First-principles data

formula	symmetry	system	observed	theory	remark	result
VMo3N4	P2/m, no. 10	with the lattice vectors of NbMo3N4	-	DFT-r2SCAN	-	average distance from each atom to its closest neighbor 2.163 Å; average distance from the V site to its 6 nearest neighbors 2.145 Å
TaNb5C6	Pmm2, no. 25	-	-	DFT-PBEsol	-	theoretical Eg 0.00 eV
PbSnO2	Cmc2_1, no. 36	under 3 GPa	-	DFT (LDA)	-	directional harmonic mean hole mass ⟨1/mh*⟩⁻¹ 1.583 m₀
GaGeSbTe4	I-4m2, no. 119	-	-	DFT-r2SCAN	doubtful: it includes the strain energy of another functional's geometry	formation energy per atom -0.01 eV per atom
β-quartz GeO2	-	under 12 GPa	GeO2 (amorphous) at ambient pressure: optical gap 5.63 eV	HSE06@PBE	-	theoretical Eg 5.39 eV
SrSi2	P4_132, no. 213	-	volume 23.04 Å³/atom (diffraction)	DFT-PBE	-	mean atomic volume 23.5 Å³ per atom
Zr3Sn3N8	P-6, no. 174	under 10 GPa	-	PET-OMat-S (machine-learned potential)	-	mean atomic volume 15.6 Å³ per atom
Hf2Zr3TiN6	P3m1, no. 156	ε_biax = -1.2% in the (0001) plane	-	PET-OMAD-S (machine-learned potential)	-	E_strain 3.827 meV atom⁻¹; mean in-plane stress σ∥ (positive = tensile) -4.588 GPa
WS2	-	sheet, +1.5% biaxial strain in its plane	-	DFT (LDA)	-	ionization energy 5.96 eV
BaTiO3	C2221	+1.5% uniaxial strain along [001]	unstrained BaTiO3 (P4mm): electron mass 6.5 m_e	DFT-PBE	-	average electron effective mass 0.90 m₀
alpha-CsPbI3	-	under 1 GPa	CsPbI3 (Pnma) at ambient pressure: volume 47.46 Å³/atom (295 K, diffraction)	DFT (LDA)	-	mean atomic volume 44.5 Å³ per atom
RuCoNiSi6	P3m1, no. 156	ε_biax = -1.5% in the (0001) plane	-	r2SCAN+rVV10	-	density of states within about 0.2 eV of the Fermi energy 0.334 states/eV per atom
Ga5AlN6	P31m, no. 157	-	-	DFT (LDA)	-	mean atomic volume 11.3 Å³ per atom
TaWS2Se2	P3m1, no. 156	ε_biax = -0.75% in the (0001) plane	-	r2SCAN+rVV10	doubtful: the average over energy may be far from the value at the Fermi level itself, and can even change the other way	density of states within about 0.2 eV of the Fermi energy 0.414 states/eV per atom
KLaTe2	R-3m, no. 166	-	-	DFT-PBEsol	-	formation energy per atom -1.45 eV per atom
fluorite CdF2	Fm-3m	-	band gap 8.0 eV (cubic fluorite)	GW (G₀W₀@PBE)	-	theoretical Eg 5.17 eV
Ni3Sn	Fm-3m	-	Ni3Sn (LT, P63/mmc): formation enthalpy -93.8 kJ/mol (298 K)	PW91	doubtful: it includes the strain energy of another functional's geometry	formation energy per atom -0.07 eV per atom
CaMgNH	I41md	-	-	r2SCAN0	-	theoretical lowest direct bandgap 3.788 eV
Pb3HfTi2O9	Cmmm, no. 65	under 8 GPa	-	DFT-r2SCAN	-	mean atomic volume 12.3 Å³ per atom
Al3GaP4	Cm, no. 8	ε_[010] = +2.4%, uniaxial	-	DFT-PBEsol	-	static εr 11.3
Mg2TiSnO6	R3, no. 146	-	-	MACE-MPA-0 (machine-learned potential)	-	single-crystal elastic constant C44 65.98 GPa; νH 0.289; polycrystalline P-wave velocity 7.420 km/s; transverse elastic wave velocity in the polycrystal 4.042 km/s; θD^el 599.7 K
NaLiTaNbO6	R3, no. 146	-	-	SevenNet-l3i5 (machine-learned potential)	-	minimum optical phonon frequency ω_min at the Γ point (imaginary modes negative) 116.8 cm^-1
WPdSi	Pnma, no. 62	ε_biax = +2% in the (001) plane	-	RPBE	-	density of states within about 0.4 eV of the Fermi energy 0.497 states/eV per atom
Ge3C	P3m1, no. 156	-	-	DFT-PBE	-	density of states within about 0.2 eV of the Fermi energy 0.190 states/eV per atom; ⟨vF⟩ 4.432 10⁵ m/s